crystal	space group	case	theory	remark	result	experimental value
orthorhombic NbSi6W2	C222	-	GGA-PBE	-	average DOS within approximately ±0.2 eV of the Fermi level 0.239 states/eV per atom	-
B1 LaSb	-	+2% biaxial strain in the (001) plane	WC+SOC	doubtful	average DOS within approximately ±0.2 eV of the Fermi level 0.146 states/eV per atom	-
trigonal B2C2HgLi	P-3m1	at 4 GPa	r2SCAN+D3(BJ)-ATM	-	average DOS within approximately ±0.2 eV of the Fermi level 0.220 states/eV per atom	-
monoclinic C4TaTi2V	C2/m	-	LAK	-	average DOS within approximately ±0.2 eV of the Fermi level 0.347 states/eV per atom	-
monoclinic AlBiPd2V4	Cm	-	revPBE	-	average DOS within approximately ±0.2 eV of the Fermi level 0.990 states/eV per atom	-
tetragonal Ru2TaTi	P4/mmm	+4.5% shear strain between [100] and [001]	r²SCAN	-	average DOS within approximately ±0.2 eV of the Fermi level 0.718 states/eV per atom; average Fermi velocity 3.188 10⁵ m/s; strain energy Es 8.856 meV per atom; shear component of the stress tensor 4.256 GPa	-
Fe3Co2Pd	P-3m1	-	optB86b-vdW	-	average DOS within approximately ±0.2 eV of the Fermi level 1.081 states/eV per atom; spin polarisation in the vicinity of the Fermi level -75.99 %; largest atomic spin magnetic moment 2.737 μ_B	-
LaMn2Ge2	I4/mmm	-3% biaxial strain in the (001) plane	GGA-PBE	-	average DOS within approximately ±0.2 eV of the Fermi level 0.655 states/eV per atom; spin polarisation in the vicinity of the Fermi level -20.35 %; largest atomic spin magnetic moment 2.154 μ_B; strain energy Es 18.42 meV per atom; average in-plane stress (tensile positive) -5.174 GPa	unstrained LaMn2Ge2 (I4/mmm): ordered moment = 3 μB (for Mn, 2 K, neutron diffraction)
rhombohedral C3Hf2Pb3Sn2	R3m	at 6 GPa	r²SCAN	-	average DOS within approximately ±0.2 eV of the Fermi level 0.465 states/eV per atom	-
hexagonal HfN2W	P-6m2	at 4 GPa	LDA	-	average DOS within approximately ±0.2 eV of the Fermi level 0.251 states/eV per atom; average Fermi velocity 2.882 10⁵ m/s	-
tetragonal CrFeHgZn	P4mm	at 6 GPa	RPBE	not the ground state; doubtful: it relaxed to a cell whose proportions differ from the given one's by over 8%	average DOS within approximately ±0.2 eV of the Fermi level 0.644 states/eV per atom; average Fermi velocity 2.884 10⁵ m/s; spin polarisation in the vicinity of the Fermi level -38.89 %; largest atomic spin magnetic moment 3.356 μ_B	-
cubic CSi7	P-43m	-	GGA-PBE	-	average DOS within approximately ±0.2 eV of the Fermi level 0.049 states/eV per atom	-